First-principles data

crystal & symmetry & system & measured & functional & remark & result \\
\hline
Ta3W2Ru & Cmmm & - & - & BEEF-vdW & - & density of states within about 0.4 eV of the Fermi energy 0.503 states/eV per atom \\
CoNiCl$_{6}$ & P$\bar{3}$1m, #162 & +3% strain along the [0001] axis, no transverse cell relaxation & - & rev-vdW-DF2 & - & calculated energy gap 0.00 eV \\
Nb$_{4}$W$_{2}$Si$_{3}$Ge & Immm, #71 & - & - & PET-MAD-S 1.6 (machine-learned potential) & - & bulk modulus 195 GPa \\
CeCoGeH & P4/nmm & -2.4% biaxial strain in the (110) plane & - & r²SCAN-L & doubtful: the average over energy may be far from the value at the Fermi level itself, and can even change the other way & density of states within about 0.2 eV of the Fermi energy 1.071 states/eV per atom \\
Ni$_{2}$AuCuSn$_{4}$ & P$\bar{3}$m1, #164 & - & - & LDA & - & density of states within about 0.2 eV of the Fermi energy 0.422 states/eV per atom \\
Zr$_{3}$HfCN$_{3}$ & P4/mmm, #123 & - & - & MS-PBEl & - & E$_{form}$ -1.54 eV per atom \\
PbSi$_{3}$CGe$_{3}$ & P3m1, #156 & - & - & SCAN+rVV10 & - & E$_{form}$ 0.33 eV per atom \\
Cd$_{2}$Pb$_{4}$Se$_{3}$S$_{3}$ & P1, #1 & - & - & rMS-RPBEl & doubtful: it includes the strain energy of another functional's geometry & E$_{form}$ -0.41 eV per atom \\
Mg$_{2}$ZnS$_{2}$Te & P3m1, #156 & - & - & rev-vdW-DF2 & - & calculated energy gap 0.00 eV \\
calcite-type indium borate & R$\bar{3}$c, #167 & under uniaxial strain of +2% in the [1$\bar{1}$00] direction & unstrained InBO3 (R-3c): volume = 10.36 Å³/atom (296 K, diffraction) & LDA & - & average volume per atom 10.4 A^3/atom \\
Zn$_{4}$Hg$_{3}$Se$_{3}$Te$_{4}$ & R3m, #160 & +1% biaxial strain parallel to (0001) & - & r2SCAN & - & perpendicular strain ε$_{⊥}$ along the (0001) normal -0.712 % \\
BiFeO$_{3}$ (bismuth ferrite) & R3m, #160 & - & BiFeO3 (R3c): volume = 12.40 Å³/atom (10 K, diffraction) & r2SCAN & - & average volume per atom 13.2 A^3/atom \\
FeV$_{2}$Si$_{2}$ & P4/mbm, #127 & - & - & r²SCAN+rVV10 & - & density of states within about 0.2 eV of the Fermi energy 0.785 states/eV per atom; near-E$_{F}$ spin polarization 17.38 %; largest local spin magnetic moment μ$_{spin}$ 2.246 Bohr magnetons \\
Ru$_{3}$Co$_{2}$Rh$_{3}$ & Pmm2, #25 & - & - & PBEsol & - & density of states within about 0.2 eV of the Fermi energy 1.242 states/eV per atom; near-E$_{F}$ spin polarization 3.47 %; largest local spin magnetic moment μ$_{spin}$ 1.235 Bohr magnetons \\
Fe5Ni6Sn & C2/m & - & - & PBEsol & - & average volume per atom 11.4 A^3/atom \\
SrCoCuGe$_{2}$ & I$\bar{4}$m2, #119 & - & - & PBEsol & - & magnetic moment per atom 0.11 μB/atom \\
Mg$_{3}$CdF$_{8}$ & Cmmm, #65 & +1.5% biaxial strain parallel to (100) & - & HSE06@PBE & - & calculated energy gap 6.95 eV \\
La$_{2}$CuIrAs$_{2}$O$_{2}$ & P$\bar{4}$m2, #115 & - & - & MACE-MPA-0 (machine-learned potential) & - & E$_{form}$ -1.83 eV per atom \\
FeCoPt & P63/mmc & at 4.5 GPa & - & mBEEF & - & density of states within about 0.2 eV of the Fermi energy 0.282 states/eV per atom; near-E$_{F}$ spin polarization -2.73 %; largest local spin magnetic moment μ$_{spin}$ 3.035 Bohr magnetons \\
Nb$_{3}$TiB$_{2}$Sn$_{2}$ & P3m1, #156 & - & - & HISS & - & density of states within about 0.2 eV of the Fermi energy 0.365 states/eV per atom \\
double perovskite Sr$_{2}$NiReO$_{6}$ & - & - & volume = 12.17 Å³/atom (diffraction) & PBEsol & doubtful & average volume per atom 12.0 A^3/atom \\
rock-salt CoO & Fm-3m & -1.6% biaxial strain in the (110) plane & unstrained CoO (NaCl type, Fm-3m): ordered moment = 3.8 μB (for Co, extrapolated to 0 K) & LAK & not the ground state & density of states within about 0.2 eV of the Fermi energy 1.597 states/eV per atom; ⟨v$_{F}$⟩ 0.984 10⁵ m/s; near-E$_{F}$ spin polarization -99.85 %; largest local spin magnetic moment μ$_{spin}$ 2.701 Bohr magnetons \\
Ga4B3N7 & R3m & - & - & HSE06 & - & average volume per atom 9.0 A^3/atom \\
RhPt5Ag4 & P4/mmm & - & - & HISS & - & density of states within about 0.2 eV of the Fermi energy 0.362 states/eV per atom \\